DFT results

Ag₈Al₃CoTi₄ (space group P4/mmm), P = 8 GPa / DFT-r2SCAN / volume 15.5 Å3/atom
CdEu (space group Pnma) / DFT-PBEsol / volume 29.7 Å3/atom
ordered Sn₀.₂₅Ge₀.₇₅S₀.₂₅Se₀.₇₅ (space group I4mm) / DFT-r2SCAN / volume 23.5 Å3/atom
Sb₄Sc₂Zn (space group P4̄m2) / PET-MAD-S 1.6 (machine-learned potential) / volume 24.1 Å3/atom
AlNaTe₂ (space group I4̄2d) / DFT-PBEsol / volume 33.0 Å3/atom
C₃₆H₃₀N₄ (space group P1̄), P = 2 GPa / r2SCAN+D3(BJ) / volume 8.4 Å3/atom [lab value: C36H30N4 (P-1) at ambient pressure: volume 10.29 Å³/atom (296 K, diffraction)]
ordered In₀.₅Al₀.₅P₀.₅Sb₀.₅ (space group R3m) / DFT-PBEsol / volume 27.0 Å3/atom
Ag₇Cu (space group P4/mmm) / DFT-PBEsol / volume 16.0 Å3/atom
Cu₂Ga₂La (space group P4/nmm) / DFT-PBEsol / volume 17.8 Å3/atom
HgTe (space group P63/mmc) / DFT-PBEsol / volume 33.6 Å3/atom [lab value: HgTe (F-43m): volume 33.85 Å³/atom (diffraction)]
ordered Mg₀.₂₅Cd₀.₂₅Hg₀.₅Se (space group P4mm) / PET-MAD-S 1.6 (machine-learned potential) / volume 23.1 Å3/atom
InTe (space group Pm-3m) / DFT-r2SCAN / volume 28.8 Å3/atom [lab value: InTe (Fm-3m): volume 29.22 Å³/atom (diffraction)]
UPd4Al (space group F-43m) / rMS-RPBEl / volume 16.9 Å3/atom
AgSbZn (space group P6₃mc) / DFT-PBEsol / volume 21.2 Å3/atom
CHf₄OSi₂ (space group P3̄m1) / DFT-PBEsol / volume 14.8 Å3/atom
BaO₅TiZr (space group C2/c) / MACE-MPA-0 (machine-learned potential) / volume 16.1 Å3/atom
CuPbPd₂ (space group Pmmn) / DFT-r2SCAN / volume 16.3 Å3/atom
carbonyl sulfide (COS) (space group R3m), under biaxial strain of +1% in the (101̄0) plane / HSE06+D3 / volume 23.2 Å3/atom
IrLa₂O₅ (space group I4/m), under biaxial strain of +0.8% in the (100) plane / MACE-MPA-0 (machine-learned potential) / volume 15.4 Å3/atom
Bi₂O₆RuTi (space group C2/m), P = 4 GPa / DFT-PBEsol / volume 12.0 Å3/atom
As₃BiGaIn₃ (space group Cm) / DFT-PBEsol / volume 29.0 Å3/atom
O (space group Cmme) / HSE06+D3(BJ) (remark: doubtful: it relaxed to a cell whose proportions differ from the given one's by over 8%) / volume 12.5 Å3/atom
Se₄SnZr (space group P2/m) / vdW-DF-C09 / volume 25.6 Å3/atom
Ru₃V₅ (space group P4/mmm), under biaxial strain of +2.25% in the (001) plane / DFT-PBEsol / volume 13.3 Å3/atom